Calculated properties

| Crystal | Space group | System | Functional | Remark | Result | measured |
|---|---|---|---|---|---|---|
| wurtzite copper(I) iodide | - | - | PBEsol+U | - | minimum optical phonon frequency ω$_{min}$ at the Γ point (imaginary modes negative) 36.01 cm^-1; orientationally averaged electronic relative permittivity ε$_r$,∞ 5.778; mean long-wavelength refractive index 2.404 | CuI (F-43m): electronic permittivity = 5.5 (optical dielectric constant); CuI (phase not stated): refractive index = 2.346 (at 589 nm, cubic form) |
| Ni$_2$Al | No. 164 | +4.5% [11$\bar{2}$0] uniaxial strain | AM05 | - | density of states N(E) averaged over approximately E$_F$ ± 0.2 eV 0.521 states/eV per atom | - |
| MnCdTe$_2$ | No. 160 | - | DFT-LDA | not the ground state | magnetic moment per atom 1.25 μ_B/atom | - |
| Fe2Co4SbSi | R-3m | - | MACE-MPA-0 (machine-learned potential) | without LO-TO splitting | ω$_{max}$(Γ) 355 cm^-1 | - |
| TlMnO$_3$ | No. 185 | - | PBE+U | - | atomic volume 13.1 A^3/atom | - |
| BiSbSe$_3$ | - | freestanding sheet, biaxially strained in plane by +2% | DFT (PBE) | - | VBM depth below vacuum 5.69 eV | - |
| In$_2$PbP$_2$ | No. 63 | - | DFT (PBE) | - | atomic volume 26.4 A^3/atom | - |
| MoSTe | R3m | +2.4% biaxial strain in the (0001) plane | PBE+D3(BJ) | without LO-TO splitting | ω$_{max}$(Γ) 403 cm^-1 | - |
| In$_2$Al$_4$As$_4$BiP | No. 156 | - | DFT (PBEsol) | - | density of states N(E) averaged over approximately E$_F$ ± 0.4 eV 0.169 states/eV per atom | - |
| Pt$_2$Hg$_3$Sn | No. 160 | at the lattice parameters of Pt$_2$In$_3$Sn | DFT (PBE) | - | mean nearest-neighbour distance 2.772 Å; mean distance d$_{avg}$ of the 4 nearest atoms from the Hg site 2.835 Å | - |
| WZrRuN$_3$ | No. 174 | at the lattice parameters of TaZrRuN$_3$ | vdW-DF-C09 | - | density of states N(E) averaged over approximately E$_F$ ± 0.2 eV 0.728 states/eV per atom | - |
| GaAs (gallium arsenide) | - | - | DFT (PBE) | - | atomic volume 24.0 A^3/atom | volume = 22.59 Å³/atom (diffraction) |
| Ga$_7$CCl$_{12}$ | No. 148 | - | DFT (PBE) | - | atomic volume 22.2 A^3/atom | - |
| TlGa3AlAs5 | R3m | - | PET-MAD-S 1.6+D3(BJ) (machine-learned potential) | - | bulk modulus K 62 GPa | - |
| SnGeSb4Te8 | Cm | +2.4% biaxial strain in the (001) plane | PET-OMat-S+D3(BJ) (machine-learned potential) | - | E$_{strained}$ − E$_{unstrained}$ 9.355 meV per atom; average in-plane stress (tensile positive) 1.825 GPa | - |
| InH2F | P4/mmm | - | DFT (r2SCAN) | - | atomic volume 15.1 A^3/atom | - |
| orthorhombic perovskite potassium niobate | - | - | DFT (PBEsol) | - | computed bandgap energy 1.92 eV | - |
| WReS$_4$ | No. 187 | - | rev-vdW-DF2 | - | density of states N(E) averaged over approximately E$_F$ ± 0.2 eV 0.575 states/eV per atom; spin polarisation near the Fermi level 12.02 %; maximum atom-resolved spin moment 0.312 μB | - |
| ZrSeTe | No. 156 | - | PBE+D3(BJ) | - | atomic volume 26.5 A^3/atom | - |
| BO$_2$N | - | freestanding sheet | GLLB-SC | - | computed lowest direct bandgap 1.768 eV | - |
| Rb2SBr3I3 | R3m | +4.5% shear strain between [0001] and [1-100] | DFT-LDA | doubtful | hole conductivity effective mass (directional harmonic mean) 0.732 m_0 | - |
| ordered Sr$_{0.5}$Ca$_{0.5}$HfO$_3$ | No. 121 | under biaxial strain of -3.6% in the (001) plane | DFT (r2SCAN) | - | average electron effective mass 1.03 m_0 | - |
| MgCo$_3$O$_4$ | No. 38 | - | DFT (PBEsol) | not the ground state | atomic volume 11.8 A^3/atom | - |
| NiFe | C2/m | +1.5% biaxial strain in the (001) plane | DFT (PBEsol) | - | lattice parameter a 8.321 Å; unit cell dimension b 2.514 Å; lattice parameter c 4.276 Å; crystallographic density D$_x$ 8.672 g/cc; mean nearest-neighbour distance 2.458 Å; shortest Fe–neighbor distance in the first coordination shell 2.458 Å | unstrained NiFe (tetrataenite, P4/mmm): density = 8.28 g/cm³ |
| ordered In$_{0.75}$Ga$_{0.25}$ | No. 65 | under biaxial strain of -3% in the (100) plane | DFT (PBEsol) | - | atomic volume 23.0 A^3/atom | - |
| V2CO | R-3m | - | DFT (r2SCAN) | - | DOS at E$_F$ 0.479 states/eV per atom; average Fermi velocity 4.371 10⁵ m/s | - |
| PbBeS$_2$ | No. 187 | - | PW91 | doubtful: it includes the strain energy of another functional's geometry | enthalpy of formation -0.53 eV atom⁻¹ | - |
| Hf$_2$TiCrN$_4$ | No. 10 | under biaxial strain of +1.5% in the (100) plane | r2SCAN+rVV10 | - | density of states N(E) averaged over approximately E$_F$ ± 0.2 eV 0.425 states/eV per atom; spin polarisation near the Fermi level 5.66 %; maximum atom-resolved spin moment 2.408 μB | - |
| ordered Ga$_{0.5}$Al$_{0.5}$N | No. 156 | under biaxial strain of +2% in the (0001) plane | DFT (PBE) | doubtful: it includes the strain energy of another functional's geometry | E$_{strained}$ − E$_{unstrained}$ 2.908 meV per atom | - |
| TaMo5N6 | C2/m | - | DFT (PBE) | doubtful: it includes the strain energy of another functional's geometry | enthalpy of formation -0.71 eV atom⁻¹ | - |
| rock-salt ScN | Fm-3m | +4.5% biaxial strain in the (001) plane, other dimensions held | DFT (PBE) | - | computed bandgap energy 0.00 eV | unstrained ScN (Fm-3m): band gap = 0.9 eV |
| dolomite-type CdMgC2O6 | R-3 | - | DFT (PBEsol) | - | minimum optical phonon frequency ω$_{min}$ at the Γ point (imaginary modes negative) 132.2 cm^-1; orientationally averaged electronic relative permittivity ε$_r$,∞ 3.123; mean long-wavelength refractive index 1.767; signed birefringence (n$_ε$ − n$_ω$) -0.232 | - |